Calculated properties

BaCa5ZrO8 (Immm)
functional: r2SCAN meta-GGA
volume per atom: 16 Å3/atom

Y2GaAl4Si (Amm2), +0.75% biaxial strain in the (001) plane
functional: HSE06 hybrid DFT
volume per atom: 19 Å3/atom

InGa5Te3Se3 (Cm), +1% biaxial strain in the (001) plane
functional: rev-vdW-DF2
volume per atom: 29 Å3/atom

Al4Ni3Ag (P-4m2), +1.6% uniaxial strain along [001]
functional: DFT (PBEsol)
volume per atom: 13 Å3/atom

ordered Zr2PtZn0.75Hg0.25 (Immm), +1.5% biaxial strain in the (001) plane
functional: r2SCAN meta-GGA
volume per atom: 19 Å3/atom

ordered RuSi0.5Ge0.5 (P21)
functional: r2SCAN+SOC
volume per atom: 14 Å3/atom

GaAl5SbAs5 (Pmm2)
functional: rMS-RPBEl
volume per atom: 24 Å3/atom

SnSe (I4/mmm)
functional: rev-vdW-DF2
volume per atom: 29 Å3/atom
observed: SnSe (Fm-3m): volume 27.27 Å³/atom (diffraction)

Pb2FeBiO6 (Fm-3m)
functional: DFT (PBEsol)
remark: doubtful
volume per atom: 13 Å3/atom

Hf3Si2 (P4/mbm)
functional: optB86b-vdW
volume per atom: 18 Å3/atom

WAu3 (Pmmn), +0.75% uniaxial strain along [010]
functional: r2SCAN meta-GGA
volume per atom: 17 Å3/atom

2H-NbSe2 (P63/mmc), -1% uniaxial strain along [11-20]
functional: HSE06+D3(BJ)
volume per atom: 20 Å3/atom
observed: unstrained NbSe2 (P63/mmc): volume 21.44 Å³/atom (diffraction)

Mg2AuZn3 (R-3m)
functional: PET-OMat-S (machine-learned potential)
volume per atom: 17 Å3/atom

ordered Hf0.25Zr0.75Se1.5Te0.5 (P3m1), at 1.5 GPa
functional: rev-vdW-DF2
volume per atom: 25 Å3/atom

Ti3MoNi4 (R-3m)
functional: DFT (PBEsol)
volume per atom: 13 Å3/atom

TaS2 (R-3m), -2% uniaxial strain along [11-20]
functional: DFT-LDA
volume per atom: 18 Å3/atom
observed: unstrained TaS2 (Fmm2): volume 35.06 Å³/atom (diffraction)

Mg2CdGeS4 (Cm), +2% biaxial strain in the (001) plane
functional: r2SCAN+rVV10
volume per atom: 19 Å3/atom

CO2 (Pnma), at 1 GPa
functional: PBEsol+D3(BJ)
volume per atom: 13 Å3/atom
observed: CO2 (Pa-3) at ambient pressure: volume 14.82 Å³/atom (150 K, diffraction)

Ge6SiC (P3m1), -1.2% biaxial strain in the (0001) plane
functional: r2SCAN meta-GGA
volume per atom: 19 Å3/atom

LaDyCu2Si2 (P-3m1)
functional: DFT (PBEsol)
volume per atom: 19 Å3/atom

rutile VO2 (P42/mnm)
functional: r2SCAN meta-GGA
volume per atom: 10 Å3/atom
observed: volume 9.77 Å³/atom (diffraction)

Pt3In7 (Im-3m)
functional: MACE-MPA-0 (machine-learned potential)
volume per atom: 22 Å3/atom
observed: volume 20.95 Å³/atom (293 K, diffraction)

Pt2NiSi (Fmmm)
functional: PET-OMat-S (machine-learned potential)
volume per atom: 14 Å3/atom

rock-salt YN (Fm-3m)
functional: PET-MAD-S 1.6 (machine-learned potential)
volume per atom: 15 Å3/atom
observed: volume 14.50 Å³/atom (diffraction)

In4SiO8 (C2/m), at 8 GPa
functional: PET-OMAD-S (machine-learned potential)
volume per atom: 12 Å3/atom

kesterite Cu2ZnSnS4, -1.2% uniaxial strain along [110]
functional: DFT (PBEsol)
volume per atom: 19 Å3/atom
observed: unstrained Cu2ZnSnS4 (I-4): volume 20.02 Å³/atom (293 K, diffraction)

AgFeI4 (C2)
functional: DFT (PBEsol)
volume per atom: 36 Å3/atom

K2PtF6 (P-3m1)
functional: SCAN
volume per atom: 14 Å3/atom
observed: volume 14.81 Å³/atom (diffraction)

Co4Fe3Ni (P-4m2), at 6 GPa
functional: MEAM (force field)
volume per atom: 11 Å3/atom

LaAu2ZnPb (P4/nmm)
functional: DFT (PBEsol)
volume per atom: 23 Å3/atom

Hf3SnSe3Te5 (P3m1), at 3 GPa
functional: rev-vdW-DF2
volume per atom: 26 Å3/atom

Ti4InAs3 (P63/mmc), +1% biaxial strain in the (11-20) plane
functional: PET-OMat-S (machine-learned potential)
volume per atom: 19 Å3/atom